DFT results

Within hybrid DFT (HSE06), Hf3ZrO (Pm-3m) is found to have an electronic density of states near the Fermi level (within about 0.2 eV) of 0.479 states/eV per atom.

Within MS-B86bl, LuO (P63/mmc) is found to have an average volume per atom of 13.3 Å3/atom.

Al3As2Sb (Imm2) (+4.5% biaxial strain in the (010) plane, other dimensions held) was studied in r2SCAN+D4, where its calculated bandgap equals 1.30 eV.

Within DFT-PBEsol, YTaN2O (Ima2) is found to have a transverse wave speed c_T in a polycrystalline solid of 3.535 km/s and a θ_D from the mean sound velocity of 510.2 K.

brownmillerite Sr2In2O5 (Ima2) (+1.2% biaxial strain in the (100) plane) was studied in MACE-MPA-0 (machine-learned potential), where its average volume per atom equals 16.4 Å3/atom. Experiment gives unstrained Sr2In2O5 (Ima2) a volume of 15.46 Å³/atom (diffraction).

Within DFT (r2SCAN), NaScAs2O7 (C2) is found to have an average volume per atom of 13.1 Å3/atom.

BeSnP2 (I-42d) was studied in DFT-PBEsol, where its average volume per atom equals 19.5 Å3/atom.

YAuInGa4 (P4/mmm) was studied in DFT-PBEsol, where its average volume per atom equals 19.8 Å3/atom.

Within DFT (r2SCAN), YRhSe (F-43m) is found to have an average volume per atom of 20.7 Å3/atom.

Sn2Pt2S7Te (Cm) was studied in DFT (r2SCAN) (remark: without LO-TO splitting), where its ω_max(Γ) equals 337 cm⁻¹.

Within hybrid DFT (HSE06), GdSiO (C2/m) (+1% uniaxial strain along [11-20]) is found to have an average volume per atom of 17.9 Å3/atom.

BeZn4Se4Te (Imm2) was studied in DFT (r2SCAN) (remark: without LO-TO splitting), where its ω_max(Γ) equals 489 cm⁻¹.

BaPdP (P-6m2) was studied in DFT-PBEsol, where its direction-averaged ρλ equals 17.07 10⁻¹⁶ Ω m², its ρλ figure of merit for basal-plane transport equals 11.93 10⁻¹⁶ Ω m², its ρ × λ parallel to the c axis equals 121.9 10⁻¹⁶ Ω m², its Hill-averaged Poisson ratio equals 0.322, its longitudinal wave speed c_L in a polycrystal equals 4.269 km/s and its transverse wave speed c_T in a polycrystalline solid equals 2.186 km/s.

Within DFT-PBEsol, ordered SrNiRuSi1.5Ge0.5 (C2) (-0.75% biaxial strain in the (001) plane) is found to have an electronic density of states near the Fermi level (within about 0.2 eV) of 0.396 states/eV per atom, an E(ε) − E(0) of 1.276 meV atom⁻¹ and an average in-plane normal stress (+ tensile, − compressive) of -1.615 GPa.

FePt2 (C2/m) was studied in BEEF-vdW, where its total magnetic moment per atom equals 1.23 μB per atom.

15R-ZnS (-0.8% biaxial strain in the (0001) plane) was studied in hybrid DFT (HSE06), where its calculated bandgap equals 3.46 eV. Experimentally, unstrained ZnS (zincblende, F-43m) has a band gap of 3.8 eV (direct).